Within DFT-PBEsol, Zr$_3$CN$_2$ (space group Immm) ([001]–[010] shear strain: +2.4%) is found to have an electronic density of states near the Fermi level (within about 0.2 eV) of 0.284 states/eV per atom, a strain energy per atom of 3.285 meV/atom and a τ$_{shear}$ of 3.598 GPa.

ordered FeSe$_{0.25}$Te$_{0.75}$ (space group P4mm) was studied in PBE+D3(BJ), where its electronic density of states near the Fermi level (within about 0.2 eV) equals 0.665 states/eV per atom, its spin polarization around the Fermi energy equals 20.26 % and its highest spin moment of any atom equals 2.012 Bohr magnetons.

Within MACE-MPA-0 (machine-learned potential), the niobium tungsten molybdenum silicide NbWMoSi$_6$ (space group Fmm2) is found to have a wavenumber of the lowest-lying optical phonon at the Brillouin zone centre (negative if imaginary) of 137.8 cm⁻¹.

the tantalum platinum sulfide TaPtS$_4$ (space group P2/m) (P = 1.5 GPa) was studied in optB88-vdW, where its calculated bandgap equals 0.0 eV.

ordered Sn$_{0.625}$Si$_{0.375}$ (space group Cm) was studied in PET-OMat-S (machine-learned potential), where its enthalpy of formation equals 0.1 eV atom⁻¹.

Within r2SCAN+rVV10, rock-salt HfN (space group Fm-3m) is found to have an electronic density of states near the Fermi level (within about 0.2 eV) of 0.294 states/eV per atom and a mean Fermi velocity ⟨v$_F$⟩ of 11.18 10⁵ m/s.

Within DFT-PBE, ordered Sc$_{0.6}$Al$_{0.4}$N (space group R$\bar{3}$m) ((11$\bar{2}$0) biaxial strain, ε = -1%) is found to have an average volume per atom of 10 Å³/atom.

the Li-Ga compound LiGa (space group Fd$\bar{3}$m) was studied in MACE-MPA-0 (machine-learned potential), where its enthalpy of formation equals -0.3 eV atom⁻¹. Experimentally, LiGa (Fd-3m) has a formation enthalpy of -69 kJ/mol, or -0.36 eV per atom (by direct reaction calorimetry).

L12 FePd3 (space group Pm-3m) was studied in DFT-r2SCAN, where its magnetic moment equals 1.1 μ_B/atom. In experiments on it, the saturation moment per atom is 1.09 μB (experimental moment per formula unit).

A free-standing 2D crystal of Ga$_4$N$_3$Cl$_3$ was studied in PBE+D3(BJ) (remark: doubtful), where its ionization potential equals 6.5 eV.

BaPbTiSnO$_6$ (space group F$\bar{4}$3m) was studied in DFT-PBE, where its unit-cell parameter a equals 8.149 Å, its ρ equals 7.452 g/cc, its mean NN distance equals 2.175 Å, its minimum first-shell distance around O equals 1.986 Å and its maximum distance from O to its first-shell neighbors equals 2.088 Å.

Al$_3$B$_5$N$_8$ (space group Cm) (-2% [100] uniaxial strain) was studied in DFT-r2SCAN, where its unit-cell parameter a equals 9.481 Å, its lattice constant b equals 5.540 Å, its cell length c equals 4.823 Å, its ρ equals 3.442 g/cc, its mean NN distance equals 1.632 Å and its minimum first-shell distance around B equals 1.566 Å.